First-principles data

According to DFT-HSE06, a Ge-on-Al substitution in tetragonal AlPt<sub>2</sub>SrTi [I-4m2] (1 out of 5) has a N(E) within ~0.4 eV of E<sub>F</sub> of 0.647 states/eV per atom.
According to DFT-r2SCAN, the neutral Cu interstitial in orthorhombic Ca<sub>2</sub>Na<sub>3</sub>O<sub>6</sub>Ta [Fddd] (24 atoms per supercell) has a maximum host-atom displacement of 0.824 Å.
According to r2SCAN-L, a neutral Ti-on-Al antisite in TiAlTa2C4 [P2/m] (32-atom cell) has a N(E) within ~0.4 eV of E<sub>F</sub> of 0.244 states/eV per atom.
At the DFT-PBEsol level, a Ru-on-Co substitution (site 2 of 3) in rhombohedral Co<sub>3</sub>Yb [R-3m] (Ru doping level: 11.1%) (remark: doubtful) shows a lattice parameter a of 4.908 Å and a change in cell volume per atom of 2.124 %.
At the DFT-r2SCAN level, the tetragonal InNi<sub>2</sub>Pu<sub>2</sub>(100) surface [P4/mbm] (10.6 Å thick) (remark: not the ground state; doubtful: it includes the strain energy of another functional's geometry) shows a specific surface energy of 0.71 J m⁻².
According to DFT-HSE06, Zn3P2O8 [P-1] has a harmonic mean of the directional hole effective masses of 1.670 m_0 and a median optical transition energy of 13.64 eV.
According to r2SCAN+SOC, a Sb-on-Mo substitution in MAX-phase CGaMo<sub>2</sub> (1 out of 16) (remark: doubtful: it includes the strain energy of another functional's geometry) has an energy of substitution of 4.07 eV.
At the DFT-r2SCAN level, trigonal Mo<sub>3</sub>NbSe<sub>4</sub>Te<sub>4</sub> [P3m1] shows a N(E) within ~0.4 eV of E<sub>F</sub> of 0.310 states/eV per atom.
At the DFT-PBEsol level, a neutral vacancy on the O sublattice (site 3 of 5) in monoclinic O<sub>5</sub>V<sub>2</sub> [Cc] (supercell of 28 atoms, under vanadium-rich conditions) shows a formation enthalpy of 0.24 eV.
At the DFT-HSE06 level, a neutral C vacancy (next to 1 Ge and 3 Si) in GeSi3C [Cm] (40-atom cell) shows a N(E) within ~0.4 eV of E<sub>F</sub> of 0.107 states/eV per atom.
At the DFT-PBEsol level, tetragonal Hf<sub>2</sub>NNiZn [P4/nmm] shows a bulk modulus K of 188 GPa.
According to rMS-RPBEl, a Pd-on-Au substitution (12-fold site) in tetragonal Au<sub>6</sub>CaGe<sub>2</sub> [P4/mmm] (1 out of 24) (remark: doubtful: it includes the strain energy of another functional's geometry) has an energy of substitution of -0.13 eV.
According to DFT (LDA), a Si-on-Ga substitution (site 1 of 2) in tetragonal AgAuGa<sub>2</sub>Se<sub>4</sub> [I-4] (1 out of 10) (remark: doubtful: it includes the strain energy of another functional's geometry) has an energy of substitution of 1.73 eV.
According to r2SCAN+rVV10, the hexagonal CdO(0001) surface [P6<sub>3</sub>/mmc] (9.5 Å thick) has a calculated energy band gap of 0.69 eV. Experimentally, bulk CdO (Fm-3m) has an optical gap of 2.5 eV.
According to DFT-r2SCAN, an In-on-Cu substitution in AuCu I (1 out of 16) has a N(E) within ~0.4 eV of E<sub>F</sub> of 0.289 states/eV per atom.
At the DFT (LDA) level, a Pd-on-Ag substitution in orthorhombic Ag<sub>2</sub>O<sub>3</sub> [Fdd2] (1 out of 12) shows a total magnetization of the cell of 1 Bohr magnetons and a maximum site-projected spin moment of 0.387 Bohr magnetons.
According to r2SCAN+D3(BJ)-ATM, orthorhombic In<sub>2</sub>MoO<sub>8</sub>Te [Cmmm] has an atomic volume of 12.2 Å³ per atom.
At the TM level, hexagonal Fr<sub>3</sub>IO [P6<sub>3</sub>/mmc] (remark: doubtful: it includes the strain energy of another functional's geometry) shows a ΔH<sub>f</sub> of -1.37 eV/atom.
At the r2SCAN+SOC level, the rhombohedral SrZn<sub>3</sub>(11-20) surface [R-3m] (6.5 Å thick) shows a vacuum work function of 3.55 eV.
At the DFT-r2SCAN level, MoP [Pnma] shows an atomic volume of 14.5 Å³ per atom. As measured, MoP (P-6m2) has a volume of 14.35 Å³/atom (diffraction).
At the r2SCAN+SOC level, the hexagonal Al<sub>3</sub>Ca<sub>3</sub>Ge<sub>2</sub>Pd(10-10) surface [P-62m] (12.0 Å thick) shows a vacuum work function of 2.97 eV.
According to DFT-PBEsol, tetragonal Al<sub>2</sub>AuCuTa<sub>8</sub> [P422] has a N(E) within ~0.4 eV of E<sub>F</sub> of 0.695 states/eV per atom.
At the DFT-PBEsol level, a Zn-on-Ga substitution (site 3 of 7) in orthorhombic Ga<sub>13</sub>Mg<sub>3</sub> [Amm2] (1 out of 26) shows a N(E) within ~0.4 eV of E<sub>F</sub> of 0.366 states/eV per atom.
According to DFT-PBEsol, triclinic Cd<sub>4</sub>Mg<sub>2</sub>Se<sub>3</sub>Te<sub>3</sub> [P1] has a ΔH<sub>f</sub> of -0.64 eV/atom.
According to r2SCAN+rVV10, monoclinic Cl<sub>2</sub>MoO<sub>2</sub> [Cc] has a lattice parameter a of 14.29 Å, a b-axis length of 3.928 Å and a lattice constant c of 7.702 Å.
At the r2SCAN+rVV10 level, the (110) surface of HfCoNiGa [F-43m] (8.5 Å film) (remark: doubtful: it includes the strain energy of another functional's geometry) shows a specific surface energy of 2.35 J m⁻².
According to DFT-PBEsol, a Mn-on-vanadium substitution in cubic FeV<sub>2</sub>W [Fm-3m] (1 out of 16) has an energy of substitution of 0.69 eV.
According to HSE06+D3(BJ), a free-standing 2D crystal of rhombohedral H<sub>2</sub>S<sub>2</sub>SeTh<sub>2</sub> [R-3m] (2L) has a calculated minimum direct band gap of 3.745 eV and a harmonic mean of the directional hole effective masses of 0.987 m_0.
According to DFT-r2SCAN, Ti3Nb3Ir2 [R32] has a N(E) within ~0.4 eV of E<sub>F</sub> of 0.803 states/eV per atom.
At the DFT (LDA) level, an I-on-Br substitution (site 1 of 3) in monoclinic C<sub>6</sub>NH<sub>6</sub>Br<sub>3</sub> [P2<sub>1</sub>/m] (1 out of 6) (remark: doubtful: it includes the strain energy of another functional's geometry) shows an energy of substitution of 0.32 eV.
At the DFT-HSE06 level, orthorhombic FeGa<sub>3</sub>Mg<sub>2</sub> [Cmcm] (remark: doubtful: it includes the strain energy of another functional's geometry) shows a ΔH<sub>f</sub> of -0.12 eV/atom.
According to DFT-r2SCAN, the monoclinic AgNiO<sub>2</sub>(100) surface [C2/m] (10.4 Å thick) has a mean nearest-neighbor separation of 1.911 Å, a slab thickness between the outermost nuclei of 9.202 Å and a smallest interatomic separation of 1.836 Å.